First-principles data

DFT (PBE) gives Mg6Al2B6O5 (space group No. 166) a formation energy per atom of -1.35 eV per atom.

DFT (r2SCAN) gives LuFe2Ge2 (space group No. 129) a formation energy per atom of -0.28 eV per atom.

r2SCAN+rVV10 predicts that CaZnF4 (space group No. 88) has a formation energy per atom of -3.44 eV per atom.

r2SCAN+rVV10 predicts that Hg4B6O11 (space group Cm) has a formation energy per atom of -1.92 eV per atom.

DFT (PBE) gives Cu2FeS6 (space group No. 58) a formation energy per atom of -0.21 eV per atom.

r2SCAN+U gives CaFeSiO4 (space group Imma) a formation energy per atom of -2.69 eV per atom.

DFT (r2SCAN) predicts that Cs6Fe4O9 (space group No. 5) has a formation energy per atom of -1.69 eV per atom.

DFT (r2SCAN) gives Na2Ca8O9 (space group No. 166) a formation energy per atom of -2.90 eV per atom.

DFT (PBE) predicts that Li2BC3 (space group No. 69) has a formation energy per atom of -0.17 eV per atom.

r2SCAN+rVV10 predicts that SmBi2O4I (space group P4/mmm) has a formation energy per atom of -2.12 eV per atom.

r2SCAN+rVV10 gives RbNaCrO4 (space group No. 173) a formation energy per atom of -2.10 eV per atom.

DFT (r2SCAN) predicts that KCuH2 (space group No. 140) has a formation energy per atom of -0.07 eV per atom.

DFT (r2SCAN) predicts that VCoGe (space group No. 62) has a formation energy per atom of -0.27 eV per atom.

DFT (r2SCAN) gives LuB3C3 (space group No. 167) a formation energy per atom of -0.32 eV per atom.

DFT (PBE) predicts that ordered Rb0.5Na0.5FeO2 (space group No. 7) has a formation energy per atom of -1.49 eV per atom.

DFT (r2SCAN) predicts that Ca2Fe2Si2N (space group No. 12) has a formation energy per atom of -0.58 eV per atom.

DFT (r2SCAN) gives LiYSe2 (space group R-3m) a formation energy per atom of -1.97 eV per atom.

r2SCAN+U gives K2AgCoF6 (space group C2/m) a formation energy per atom of -2.38 eV per atom.

DFT (PBE) predicts that MnSiB (space group Pmn21) has a formation energy per atom of -0.08 eV per atom.

DFT (PBE) predicts that NdSbTe (space group No. 139) has a formation energy per atom of -1.16 eV per atom.

r2SCAN+U predicts that Ba2Fe4Cr2O11 (space group R32) has a formation energy per atom of -2.20 eV per atom.

DFT (PBE) predicts that Be5O2N2 (space group No. 115) has a formation energy per atom of -1.70 eV per atom.

r2SCAN+rVV10 predicts that CrNiAs (space group No. 189) has a formation energy per atom of -0.35 eV per atom.

DFT (PBE) predicts that ScTaFe4 (space group F-43m) has a formation energy per atom of -0.23 eV per atom.

DFT (r2SCAN) predicts that SrAuIn (space group No. 62) has a formation energy per atom of -0.75 eV per atom.

r2SCAN+U predicts that MnPdF4 (space group No. 30) has a formation energy per atom of -2.18 eV per atom.

DFT (r2SCAN) gives NaFeS2 (space group No. 14) a formation energy per atom of -0.92 eV per atom.

r2SCAN+rVV10 gives CsAuCl2 (space group No. 140) a formation energy per atom of -1.36 eV per atom.

r2SCAN+rVV10 predicts that LiBr·H2O (space group No. 63) has a formation energy per atom of -1.37 eV per atom. Experimentally, it has a formation enthalpy of -662.4 kJ/mol for LiH2BrO (powder, 298.15 K, National Bureau of Standards evaluation of thermochemical measurements).

DFT (r2SCAN) predicts that Zr2WSn (space group No. 216) has a formation energy per atom of 0.06 eV per atom.

DFT (r2SCAN) gives C14 VBe2 a formation energy per atom of -0.25 eV per atom.

r2SCAN+rVV10 predicts that PdCl3 (space group No. 5) has a formation energy per atom of -0.61 eV per atom.